DFT results

Crystal & Symmetry & System & Theory & Remark & Result & expt. \\
\hline
BiSb3S3Te3 & - & neutral S vacancy (next to 2 Bi and 1 Sb) in a sheet, 20-atom cell & LAK & doubtful & ionization potential (IP) 4.96 eV & - \\
TiS2 & - & atomically thin sheet & PBEsol & - & E_vac − EF 5.76 eV & - \\
Cu4OS & P-43m, #215 & - & MACE-MPA-0 (machine-learned potential) & - & volume per atom 16.5 A^3/atom & - \\
K2ClBr & R-3m, #166 & (10-10) face, thickness t = 3.8 Å & HSE06@PBE & - & calculated energy band gap 4.44 eV & - \\
TaNbS4 & P-6m2 & neutral C interstitial, 24-atom cell, from the pure elements & r2SCAN+SOC & doubtful: it includes the strain energy of another functional's geometry & defect formation enthalpy ΔHf 3.24 eV & - \\
NbW3 & Cmmm, #65 & (010) face, thickness t = 4.5 Å & PBEsol & - & specific surface energy 3.24 J/m² & - \\
Lu2CoRu5B4 & Cmmm & - & MACE-MPA-0 (machine-learned potential) & - & transverse sound velocity vt of the polycrystalline aggregate 2.946 km/s; θD from elastic constants 419.8 K & - \\
Ga3AlAs4 & P-4m2 & Ge substituting for Ga (site 1 of 2), under +1% of biaxial strain in the (001) plane, 1 in 12 & PBE & doubtful: it includes the strain energy of another functional's geometry & ΔE_sub 1.21 eV & - \\
ZrN & P6_3/mmc, #194 & V_N^{0} defect, calculated in a cell of 36 atoms & LDA & - & density of states within about 0.4 eV of the Fermi energy 0.300 states/eV per atom & - \\
AlVO4 & I-4m2, #119 & (100) face, thickness t = 7.4 Å & HSE06 & - & electron affinity χ 6.40 eV & - \\
Hg5Se4Te & I-4m2, #119 & - & r2SCAN & - & calculated energy band gap 0.00 eV & - \\
Pt3SSe5 & P3m1 & Sb substituting for Se (site 3 of 5), 20% Sb & SCAN & - & density of states within about 0.4 eV of the Fermi energy 0.257 states/eV per atom & - \\
TaNbC2 & P-6m2 & (11-20) surface, 7.4 Å film & BLYP & doubtful: it includes the strain energy of another functional's geometry & specific surface energy 1.99 J/m² & - \\
HgMnO3 & Pm-3m, #221 & Ag_Hg defect, 25% Ag doping & HSE03 & - & net spin magnetic moment per cell 13 Bohr magnetons; maximum spin magnetic moment on a single atom 2.509 Bohr magnetons & - \\
BiSeCl & Pnma, #62 & (010) face, thickness t = 8.3 Å & PBEsol+D3(BJ) & - & electron affinity χ 3.63 eV & - \\
WNbSi4 & C2/m, #12 & Re_Nb defect, 1 of 6 replaced & MACE-MPA-0 (machine-learned potential) & - & ΔE_sub 0.31 eV & - \\
WGeSi & Amm2, #38 & In_Ge defect (next to 5 Ge and 5 W), 1 of 8 replaced & PW91 & doubtful: it includes the strain energy of another functional's geometry & ΔE_sub 1.10 eV & - \\
SnO2 & P3221 & - & PBEsol & - & volume per atom 16.4 A^3/atom & SnO2 (P42/mnm): volume 11.92 Å³/atom (diffraction) \\
TiSiC2 & P3m1, #156 & N_C defect (site 8 of 8), 1 of 24 replaced & PBE & - & ΔE_sub -2.66 eV & - \\
ThNiIn & P-62m, #189 & - & r2SCAN & - & density of states within about 0.2 eV of the Fermi energy 0.508 states/eV per atom & - \\
Al2InGa3As2N4 & P1, #1 & - & PBE & doubtful & orientationally averaged effective hole mass (harmonic average) 0.289 m₀ & - \\
2H-MoTe2 & P6_3/mmc, #194 & atomically thin sheet, 2L & LDA & - & electron effective mass 0.55 m₀ & - \\
HfSSe & P3m1, #156 & atomically thin sheet, 2L & PBE & - & ionization potential (IP) 5.70 eV & - \\
Zn2SeTe & P-4m2, #115 & - & Stillinger-Weber (force field) & - & bulk modulus 75 GPa & - \\